[r²SCAN] AgTaF6 [R-3m]: density = 6.006 g/cc, average nearest-neighbor distance = 2.000 Å, unit-cell edge length a = 7.268 Å, lattice constant c = 7.302 Å, average Ag-site bond length (12 nearest neighbors) = 2.809 Å
[r²SCAN] Al7In [Fm-3m, No. 225]: density = 3.690 g/cc, average nearest-neighbor distance = 2.891 Å, unit-cell edge length a = 8.177 Å, average Al-site bond length (12 nearest neighbors) = 2.891 Å
[r2SCAN+rVV10] MoS7SeSn3 [P3m1, No. 156]: density = 4.727 g/cc, average nearest-neighbor distance = 2.544 Å, unit-cell edge length a = 3.592 Å, lattice constant c = 23.75 Å, average Mo-site bond length (6 nearest neighbors) = 2.484 Å
[r²SCAN] BaTe [P6_3/mmc, No. 194]: density = 5.024 g/cc, average nearest-neighbor distance = 3.530 Å, unit-cell edge length a = 4.842 Å, lattice constant c = 8.625 Å, average Te-site bond length (6 nearest neighbors) = 3.530 Å [observed: BaTe (phase not stated): density = 5.13 g/cm³ (cubic)]
[r²SCAN] CoIr5Ni3 [P31m, No. 157]: density = 17.16 g/cc, average nearest-neighbor distance = 2.558 Å, unit-cell edge length a = 4.588 Å, lattice constant c = 6.349 Å, mean nearest-neighbour (NN) distance of iridium for a coordination number of 12 = 2.642 Å, mean nearest-neighbour (NN) distance of cobalt for a coordination number of 12 = 2.628 Å
[r²SCAN] LiMgPdSn [F-43m, No. 216]: density = 6.317 g/cc, average nearest-neighbor distance = 2.797 Å, unit-cell edge length a = 6.460 Å, average Pd-site bond length (8 nearest neighbors) = 2.797 Å [observed: a = 6.42 Å (diffraction)]
[HSE] Na2Te [P4/nmm, No. 129]: density = 3.211 g/cc, average nearest-neighbor distance = 3.097 Å, unit-cell edge length a = 4.733 Å, lattice constant c = 8.017 Å, mean distance between the Na site and its first-shell neighbors = 3.468 Å [observed: Na2Te (Fm-3m): density = 2.9 g/cm³]
[r²SCAN] HfN3Ti2 [Immm, No. 71]: density = 8.511 g/cc, average nearest-neighbor distance = 2.139 Å, unit-cell edge length a = 3.078 Å, lattice constant b = 4.346 Å, lattice constant c = 9.223 Å, average Hf-site bond length (6 nearest neighbors) = 2.191 Å
[r²SCAN] SiZr [Cmcm, No. 63]: density = 4.768 g/cc, average nearest-neighbor distance = 2.755 Å, unit-cell edge length a = 3.766 Å, lattice constant b = 6.502 Å, lattice constant c = 6.787 Å, average Zr-site bond length (10 nearest neighbors) = 3.083 Å [observed: a = 3.764, b = 9.917, c = 3.748 Å (diffraction, on the paper's own axes); SiZr (B27, Pnma): density = 5.69 g/cm³ (calculated from X-ray cell)]
[GGA-PBEsol] Na2NiO2Se2Sr2 [I4/mmm, No. 139]: density = 4.720 g/cc, average nearest-neighbor distance = 2.489 Å, unit-cell edge length a = 3.986 Å, lattice constant c = 20.81 Å, average Na-site bond length (8 nearest neighbors) = 2.814 Å
[r²SCAN] AlC2InLa6 [Fm-3m, No. 225]: density = 5.776 g/cc, average nearest-neighbor distance = 2.835 Å, unit-cell edge length a = 10.47 Å, mean nearest-neighbour (NN) distance of aluminum for a coordination number of 12 = 3.703 Å, mean nearest-neighbour (NN) distance of indium for a coordination number of 12 = 3.703 Å
[r²SCAN] BiGe2P3Zn2 [C2, No. 5]: density = 5.372 g/cc, average nearest-neighbor distance = 2.397 Å, unit-cell edge length a = 12.47 Å, lattice constant b = 5.623 Å, lattice constant c = 5.694 Å, conventional unit-cell parameter β = 116.5 °
[r²SCAN] Pd8Zn [I4/mmm, No. 139]: density = 11.49 g/cc, average nearest-neighbor distance = 2.724 Å, unit-cell edge length a = 8.277 Å, lattice constant c = 3.868 Å, average Zn-site bond length (12 nearest neighbors) = 2.728 Å
[r²SCAN] O8SnV3 [Immm, No. 71]: density = 5.339 g/cc, average nearest-neighbor distance = 1.909 Å, unit-cell edge length a = 6.069 Å, lattice constant b = 6.384 Å, lattice constant c = 6.414 Å, mean nearest-neighbour (NN) distance of tin for a coordination number of 6 = 2.041 Å
[r²SCAN] As2NbZr [P6_3mc, No. 186]: density = 7.184 g/cc, average nearest-neighbor distance = 2.633 Å, unit-cell edge length a = 3.793 Å, lattice constant c = 12.39 Å, average Nb-site bond length (6 nearest neighbors) = 2.653 Å
[r²SCAN] Ga4NP2Sb [P-4m2, No. 115]: density = 5.082 g/cc, average nearest-neighbor distance = 2.285 Å, unit-cell edge length a = 3.827 Å, lattice constant c = 10.63 Å, average Ga-site bond length (4 nearest neighbors) = 2.341 Å
[r²SCAN] Fe2Nb3Pd [P4/mmm, No. 123]: density = 9.052 g/cc, mean nearest-neighbour (NN) distance of niobium for a coordination number of 8 = 2.721 Å
[r²SCAN] BaIn2MgPd2 [P-3m1, No. 164]: density = 6.757 g/cc, average nearest-neighbor distance = 2.916 Å, unit-cell edge length a = 4.689 Å, lattice constant c = 7.797 Å, average In-site bond length (7 nearest neighbors) = 2.872 Å
[HSE06+D3] Pb2MgI6 [P-31m]: density = 5.312 g/cc, average nearest-neighbor distance = 3.010 Å, unit-cell edge length a = 7.784 Å, lattice constant c = 7.151 Å, average Mg-site bond length (6 nearest neighbors) = 2.948 Å
[r²SCAN] W5MoSi2 [P-4m2]: density = 15.04 g/cc, average nearest-neighbor distance = 2.523 Å, unit-cell edge length a = 4.920 Å, lattice constant c = 4.887 Å, average W-site bond length (14 nearest neighbors) = 2.852 Å
[HSE] CdCl6Mg3Zn2 [C2/m, No. 12]: density = 2.456 g/cc, average nearest-neighbor distance = 2.656 Å, unit-cell edge length a = 6.233 Å, lattice constant b = 10.92 Å, lattice constant c = 10.69 Å, conventional unit-cell parameter β = 100.7 °
[GGA-PBEsol] CuMo2Rh [Pmmm, No. 47]: density = 10.75 g/cc, average nearest-neighbor distance = 2.612 Å, unit-cell edge length a = 2.671 Å, lattice constant b = 3.948 Å, lattice constant c = 5.250 Å, average Cu-site bond length (12 nearest neighbors) = 2.692 Å
[HSE] CaPbSnTe3 [Imm2, No. 44]: density = 6.220 g/cc, average nearest-neighbor distance = 3.194 Å, mean nearest-neighbour (NN) distance of lead for a coordination number of 6 = 3.244 Å, mean nearest-neighbour (NN) distance of tin for a coordination number of 6 = 3.204 Å
[GGA-PBEsol] Ta5MoPt2 [P-4m2]: density = 17.34 g/cc, average nearest-neighbor distance = 2.619 Å, unit-cell edge length a = 5.120 Å, lattice constant c = 5.080 Å, mean nearest-neighbour (NN) distance of molybdenum for a coordination number of 14 = 2.968 Å, mean nearest-neighbour (NN) distance of tantalum for a coordination number of 14 = 2.968 Å